Calculated properties

Compound	Space group	System	Functional	Remark	Result	experiment
Ba2SrWO6	#12	-	DFT-r2SCAN	-	energy of formation -3.00 eV per atom	-
TlAlPAs	#160	-	DFT-HSE06	-	calculated smallest direct gap 0.748 eV	-
SrMgPt2Si2	#164	-	DFT-r2SCAN	-	resistivity from phonons at 300 K (in the basal plane) 11.34 μΩ cm; resistivity from phonons at 300 K (along c) 200.9 μΩ cm; electron-phonon coupling constant λ 0.487; electrons' mean free path at 300 K 8.468 nm	-
Rb2CaF4	#139	-	DFT (LDA)	-	mean electronic relative permittivity 2.138; long-wavelength refractive index (mean over directions) 1.462; birefringence (extraordinary less ordinary index) 0.006	-
NbCoSi2	#129	-	DFT-HSE06	-	calculated band gap 0.00 eV	-
WSi	#38	-	DFT-r2SCAN	-	density of states within about 0.4 eV of the Fermi level 0.328 states/eV per atom; highest zone-centre vibration of the computed cell 437.2 cm⁻¹	-
SnSe2	R-3m	at 3 GPa	rVV10	-	volume 25.6 Å³ per atom	SnSe2 (P-3m1) at ambient pressure: volume 25.73 Å³/atom (diffraction)
ordered Cd0.6Hg0.4Se	#119	-	Stillinger-Weber (force field)	-	lowest optical phonon at the zone centre (negative if imaginary) 43.77 cm⁻¹	-
HfTiNi3W	R3m	-	PET-OMat-S (machine-learned potential)	-	volume 14.4 Å³ per atom	-
MgCd2Zn3Se6	#156	-	DFT-PBEsol	-	hole mass (harmonic mean over directions) 0.300 m_e; shear modulus (Hill average) 19.81 GPa; Young's modulus (Hill average) 53.17 GPa; elastic constant C11 86.59 GPa; elastic constant C12 41.06 GPa	-
h-MgO	#194	(11-20) biaxial strain, ε = +1.5%	TPSSh	-	calculated band gap 4.24 eV	unstrained MgO (rock salt, Fm-3m): band gap 7.83 eV
YAgGa2Al	F222	-	DFT-HSE06	-	density of states within about 0.4 eV of the Fermi level 0.188 states/eV per atom	-
Ca3Sn2PbSe6	#12	-	WC	-	calculated band gap 0.00 eV	-
BaB2HfO6	#148	+1% axial strain in the [11-20] direction	DFT-HSE06	-	volume 13.1 Å³ per atom	unstrained BaB2HfO6 (R3c): volume 13.00 Å³/atom (295 K, diffraction)
HfTaAg	#129	-	optB88-vdW	-	volume 18.9 Å³ per atom	-
BaPbWO6	P312	-	DFT-PBEsol	-	bulk modulus 77 GPa	-
GdOF	#129	-	SevenNet-0 (machine-learned potential)	-	energy of formation -3.68 eV per atom	GdOF (R-3m): formation enthalpy -1201 kJ/mol (powder, 298 K, oxide melt drop solution calorimetry)
HfNiGe	#62	-	vdW-DF2	-	density of states within about 0.4 eV of the Fermi level 0.402 states/eV per atom	-
La3ScS4	#221	-	DFT-PBEsol	-	volume 23.1 Å³ per atom	-
Ta6MoRh	#65	-	DFT (LDA)	-	volume 16.3 Å³ per atom	-
SrPtSb	#187	-	TM	-	density of states within about 0.2 eV of the Fermi level 0.474 states/eV per atom; mean Fermi velocity 6.313 10⁵ m/s	-
In5Al3As8	Cm	-	DFT (LDA)	-	calculated band gap 0.18 eV	-
In2Al4P3Sb3	#156	-	DFT-r2SCAN	without LO-TO splitting	top optical phonon 443 cm⁻¹	-
hcp Ba	-	relaxed from hcp	DFT-PBEsol	without LO-TO splitting	top optical phonon 76 cm⁻¹	-
LuNi4Sn	#65	-	DFT-r2SCAN	-	density of states within about 0.2 eV of the Fermi level 0.726 states/eV per atom	-
ordered Ta1.5Nb0.5TiC3	#156	-	TPSS	-	density of states within about 0.4 eV of the Fermi level 0.315 states/eV per atom	-
LiFeBr4	#82	-	DFT-r2SCAN	-	volume 31.6 Å³ per atom	-
PbCl2F	#139	-	vdW-DF3-opt2	-	hole mass (harmonic mean over directions) 0.593 m_e	-
Mo3Al5	#65	-	DFT-PBEsol	-	energy of formation -0.15 eV per atom	-
c-BN	-	+1.2% axial strain in the [111] direction	LMBJ	-	calculated band gap 5.81 eV	unstrained BN (cubic, F-43m): band gap 6.1 eV
CrMo2Si	#40	-	DFT-r2SCAN	-	energy of formation -0.22 eV per atom	-
LiCu2VSeS3	Cm	-	DFT (LDA)	doubtful	static permittivity 7.0	-